At the SCAN level, Ta3W5 (Im-3m) shows a volume per atom of 16 Å³/atom.
According to MACE-MPA-0 (machine-learned potential), intermetallic Au<sub>2</sub>Ag<sub>3</sub> (C2/m) has a volume per atom of 18 Å³/atom.
In experiments on unstrained IrO2 (P42/mnm), the volume is 10.68 Å³/atom (diffraction). At the GGA-PBEsol level, rutile IrO<sub>2</sub> (-3.6% equibiaxial strain in (110)) shows a volume per atom of 10 Å³/atom.
At the MS0 level, intermetallic MgY<sub>2</sub>Al (Immm) shows a volume per atom of 25 Å³/atom.
According to r²SCAN, Fe<sub>2</sub>SrSiP (I4mm) has a volume per atom of 16 Å³/atom.
According to GGA-PBEsol, beta-Cu<sub>3</sub>Ti (-1% [010] uniaxial strain) has a volume per atom of 12 Å³/atom.
At the r²SCAN level, intermetallic NbIrCo<sub>2</sub> (P4/mmm) (-0.8% equibiaxial strain in (110)) shows a volume per atom of 13 Å³/atom.
According to r²SCAN, ordered Zr<sub>1.5</sub>Ti<sub>0.5</sub>PbO<sub>2</sub> (Amm2) has a volume per atom of 16 Å³/atom.
When CdSe (P63mc) is measured, the volume is 28.05 Å³/atom (diffraction). According to SevenNet-0 (machine-learned potential), B1 CdSe has a volume per atom of 24 Å³/atom.
At the r²SCAN level, calcium gallium germanide (Ca<sub>2</sub>GaGe) (Amm2) shows a volume per atom of 25 Å³/atom.
According to optPBE-vdW, Cs2SrPb2Se4 (C2/m) (-1% biaxial strain in the (001) plane) has a volume per atom of 37 Å³/atom.
At the AM05 level, intermetallic BaLa<sub>3</sub>Zn<sub>2</sub> (P4mm) shows a volume per atom of 31 Å³/atom.
In the lab, unstrained CuTe (Pmmn) shows a volume of 21.37 Å³/atom (diffraction). According to rVV10, vulcanite CuTe (Pmmn) (+4.5% equibiaxial strain in (001)) has a volume per atom of 24 Å³/atom.
At the r²SCAN level, magnesium zinc selenide (MgZn<sub>2</sub>Se<sub>3</sub>) (P-4m2) shows a volume per atom of 24 Å³/atom.
Experimentally, unstrained CdCu2SiS4 (Pmn21) has a volume of 19.24 Å³/atom (diffraction). At the GGA-PBEsol level, wurtz-stannite CdCu<sub>2</sub>SiS<sub>4</sub> (+0.75% [010] uniaxial strain) shows a volume per atom of 19 Å³/atom.
At the GGA-PBEsol level, scandium yttrium phosphide (ScY<sub>2</sub>P) (R-3m) shows a volume per atom of 27 Å³/atom.
At the LDA level, gallium aluminum phosphide (GaAl<sub>2</sub>P<sub>3</sub>) (P3m1) shows a volume per atom of 20 Å³/atom.
According to HSE06, Ba4AgZn (P4/mmm) has a volume per atom of 45 Å³/atom.
According to PET-OMAD-S (machine-learned potential), intermetallic BaPd<sub>2</sub>Ag<sub>4</sub> (I4/mmm) has a volume per atom of 19 Å³/atom.
At the GGA-PBEsol level, Ga<sub>2</sub>MgSe<sub>2</sub>Te<sub>2</sub> (C2) (+1% equibiaxial strain in (100)) shows a volume per atom of 28 Å³/atom.
At the r²SCAN level, AgAsS (Pnma) shows a volume per atom of 23 Å³/atom.
At the GGA-PBEsol level, intermetallic MgScZnGa (Pmmm) shows a volume per atom of 18 Å³/atom.
According to SevenNet-0 (machine-learned potential), calcium zirconium nitride (CaZrN<sub>2</sub>) (R-3m) (8 GPa) has a volume per atom of 13 Å³/atom.
According to GGA-PBEsol, potassium lead thallium bromide (KPbTlBr<sub>6</sub>) (P312) has a volume per atom of 37 Å³/atom.